Simulation summary

monoclinic In₂Ag₂GeSe₆ (space group Cc), holes in the valence band by HSE06 with spin–orbit coupling => maximum power factor per unit relaxation time (PF/τ) at 300 K 7.0 ×10¹⁰ W/(m K² s), maximum power factor per unit relaxation time (PF/τ) at 600 K 17 ×10¹⁰ W/(m K² s), maximum power factor per unit relaxation time (PF/τ) at 900 K 25 ×10¹⁰ W/(m K² s)
SnVO4 (space group I41md) by r2SCAN+U => Δa/a_0 in percent at a ΔV/V_0 of 1% 0.39, percent change in lattice parameter c per 1% change in volume 0.21
Sr3Ga3Ge2TaO14 (space group P321) by r²SCAN => volume per atom 13.6 Å3/atom
CrNb4S8 (space group P63/mmc) by r²SCAN (remark: without LO-TO splitting) => ω_max(Γ) 408 1/cm
orthorhombic AuCsAs (space group Cmce) by r2SCAN+rVV10 => nearest-neighbour Au–As distance 2.48 Å, nearest-neighbour Cs–As distance 3.51 Å
orthorhombic GaInSr₂S₅ (space group Cmc2₁) by r²SCAN => spontaneous polarisation 35.7 μC/cm2, upper-bound estimate of the polarization reversal barrier E_b 156 meV per atom, polar double-well depth (upper bound) 147 meV per atom, upper limit of the intrinsic coercive field 71.8 MV/cm, energy of the nonpolar reference structure relative to the polar phase 147 meV per atom
triclinic Cu₄O₁₀Se₃ (space group P1̄) by HSE06 => high-frequency dielectric constant 3.41, refractive index n 1.85, optical birefringence 0.073, R (below E_g) 0.088, electronic polarisability 25.9 Å³ per formula unit
trigonal strontium zinc oxide (SrZnO₂) (space group P3₁21) by r²SCAN => highest electromechanical coupling k² in the thickness-shear mode 25.0 %, largest effective transverse piezoelectric coefficient of a clamped film 1.87 C/m², largest piezoelectric energy harvesting (PEH) figure of merit 24.4 GPa
trigonal zinc oxide (ZnO) (space group P3m1) by r²SCAN (remark: without LO-TO splitting) => ω_max(Γ) 560 1/cm; vs observed: ZnO (P63mc): highest zone-centre phonon = 552 cm⁻¹ (the silent B1 mode, at 10 K, by inelastic neutron scattering, on a single crystal)
tetragonal CuNaO (space group I4/mmm), conduction-band electrons by r2SCAN with spin–orbit coupling => absolute Seebeck coefficient S(T = 300 K) at doping level N = 1e+18 cm⁻³ -518 μV K⁻¹, absolute Seebeck coefficient S(T = 300 K) at doping level N = 1e+19 cm⁻³ -326 μV K⁻¹, absolute Seebeck coefficient S(T = 300 K) at doping level N = 1e+20 cm⁻³ -169 μV K⁻¹, absolute Seebeck coefficient S(T = 300 K) at doping level N = 1e+21 cm⁻³ -53 μV K⁻¹
Bi4V2O11 (space group Cm) by HSE06 => high-frequency dielectric constant 4.85, refractive index n 2.20, optical birefringence 0.087, R (below E_g) 0.141, electronic polarisability 34.4 Å³ per formula unit; vs observed: Bi2VO5.5 (alloy): refractive index = 2.4 (film, at 532 nm)
trigonal SnMnTeO₆ (space group P321), at 600 K by r2SCAN+U => size of cubic forces relative to harmonic forces in per cent for classical thermal motion 19, percent of heat-carrying phonon scattering due to four-phonon processes 6, 100 × κ_C/(κ_P + κ_C) 14
mullite-type Fe₄Bi₂O₉ by r2SCAN+U => avg. on-site spring constant k of Bi 235 N/m, avg. on-site spring constant k of Fe 287 N/m, avg. on-site spring constant k of O 194 N/m
orthorhombic MoO₂Cl₂·H₂O (space group Pmn2₁) by r2SCAN+rVV10 and r2SCAN => centre of the most intense infrared absorption band 771 1/cm, highest infrared intensity among the vibrational modes 1855 km/mol, total IR intensity 5753 km/mol, highest polar longitudinal optical phonon frequency 3734 1/cm
rhombohedral NiTe₆O₁₃ (space group R3̄) by r2SCAN+U => lattice vibrational free energy at 50 K 60 meV per atom, lattice vibrational free energy at 100 K 58 meV per atom, lattice vibrational free energy at 200 K 46 meV per atom, lattice vibrational free energy at 298 K 27 meV per atom, lattice vibrational free energy at 600 K -71 meV per atom, lattice vibrational free energy at 1000 K -256 meV per atom
Nb2Ge (space group I4/mcm) by r²SCAN => phonon energy ħω below which 50% of the resistivity ρ(77 K) arises 14 meV